Calculated properties

compound & symmetry & case & functional & remark & result & experiment \\
\hline
Au2AgCu & P4/mmm & - & DFT (PBEsol) & - & wavenumber of the lowest-lying optical phonon at the Brillouin zone centre (negative if imaginary) 71.54 cm-1; phonon contribution to the basal-plane electrical resistivity at room temperature 2.504 μΩ-cm; phonon-limited resistivity along the c axis at room temperature 3.199 μΩ-cm; e-ph coupling constant 0.165; electronic MFP λe (T = 300 K) 34.44 nm & - \\
BiZn₃I₃ & Pm & on the lattice of Zn3SbI3 & hybrid DFT (HSE06) & - & computed energy gap 1.10 eV & - \\
B3N2P & I-4m2 & at 12 GPa & DFT (r2SCAN) & - & volume per atom 7.4 A^3/atom & - \\
Ga2Al3P2N3 & R3m & - & PET-MAD-S 1.6 (machine-learned potential) & - & ΔEf -0.67 eV/atom & - \\
beta-SiC & - & +1% biaxial strain in the (111) plane & MACE-MPA-0 (machine-learned potential) & without LO-TO splitting & ω_max(Γ) 738 cm-1 & unstrained SiC (3C (zinc blende), F-43m): highest zone-centre phonon 797.5 cm⁻¹ (292 K, FTIR reflectance) \\
Cd₃S₂Se & Immm & at 1 GPa & DFT (r2SCAN) & without LO-TO splitting & ω_max(Γ) 247 cm-1 & - \\
Bi₂Pd & Pa3̄ & - & SevenNet-l3i5 (machine-learned potential) & - & ΔEf -0.20 eV/atom & - \\
TiSTe & P-6m2 & at 3 GPa & r²SCAN+D3(BJ) & - & net magnetic moment μ 0.02 μB per atom & - \\
CrTiLi₂S₄ & P2/m & - & DFT (PBEsol) & doubtful: a reported test of magnetic order or of stability may not show what is said of it & net magnetic moment μ 0.26 μB per atom & - \\
Ru₂MoTi₃ & P4/mmm & - & DFT (PBEsol) & without LO-TO splitting & ω_max(Γ) 349 cm-1 & - \\
AlIn₃PSb₃ & P3m1 & - & DFT (r2SCAN) & without LO-TO splitting & ω_max(Γ) 327 cm-1 & - \\
Sn2Ge3S2Te3 & Cm & -1% uniaxial strain along [100] & hybrid DFT (HSE06) & - & wavenumber of the lowest-lying optical phonon at the Brillouin zone centre (negative if imaginary) 33.09 cm-1 & - \\
RuPdGa2 & P4/mmm & - & PET-MAD-S 1.6 (machine-learned potential) & - & Hill shear modulus 85.32 GPa; VRH-averaged elastic modulus E 221.9 GPa; elastic constant C11 306.4 GPa; elastic constant C12 123.9 GPa; elastic constant C13 132.4 GPa; elastic constant C33 278.9 GPa & - \\
TaWSi2As2 & P4mm & - & DFT (r2SCAN) & - & DOS within ~0.2 eV of EF 0.254 states/eV per atom; directionally averaged bare plasma frequency 3.398 eV; ħω_p,ab 3.695 eV; free-carrier plasma energy in the c direction 2.706 eV; direction-averaged ρλ 22.92 10⁻¹⁶ Ω m²; ρλ figure of merit for basal-plane transport 19.38 10⁻¹⁶ Ω m² & - \\
CaSbO₂Cl & P2₁/m & -1% biaxial strain in the (001) plane & GW (G0W0 from HSE06) & - & computed lowest direct band-gap energy E_dir 5.895 eV & - \\
Pt₂SSe₂Te & P3m1 & - & rev-vdW-DF2 & - & ΔEf -0.33 eV/atom & - \\
MoW₂C₂Si & Amm2 & - & hybrid DFT (HSE06) & - & DOS within ~0.2 eV of EF 0.260 states/eV per atom & - \\
Sn2Ge3Se6 & C2 & - & PET-MAD-S 1.6 (machine-learned potential) & without LO-TO splitting & ω_max(Γ) 198 cm-1 & - \\
Cd₂RuSc₂ & I4/mmm & - & hybrid DFT (HSE06) & - & wavenumber of the lowest-lying optical phonon at the Brillouin zone centre (negative if imaginary) 77.22 cm-1 & - \\
Cu2GaAlO4 & P-6m2 & - & DFT (PBEsol) & - & ΔEf -1.74 eV/atom & - \\
Hf₂SnSiO₈ & P2/m & - & MACE-MPA-0 (machine-learned potential) & - & Hill shear modulus 96.07 GPa; VRH-averaged elastic modulus E 248.1 GPa; Hill-averaged Poisson ratio 0.291; polycrystalline longitudinal elastic wave velocity vl 6.534 km s⁻¹; isotropic aggregate VS 3.546 km s⁻¹; Debye temperature derived from elastic moduli 522.8 K & - \\
Al₃N₂As & I4̄m2 & - & hybrid DFT (HSE06) & doubtful & computed energy gap 0.24 eV & - \\
Cu₂BaAs₂ & P4/nmm & - & DFT (PBEsol) & - & wavenumber of the lowest-lying optical phonon at the Brillouin zone centre (negative if imaginary) 52.48 cm-1 & - \\
orthorhombic RuB₂ & - & - & DFT (PBEsol) & - & room-temperature resistivity 29.5 μΩ-cm & resistivity 22.5 μΩ cm (orthorhombic layered, puckered boron honeycomb, 315 K, electrical transport) \\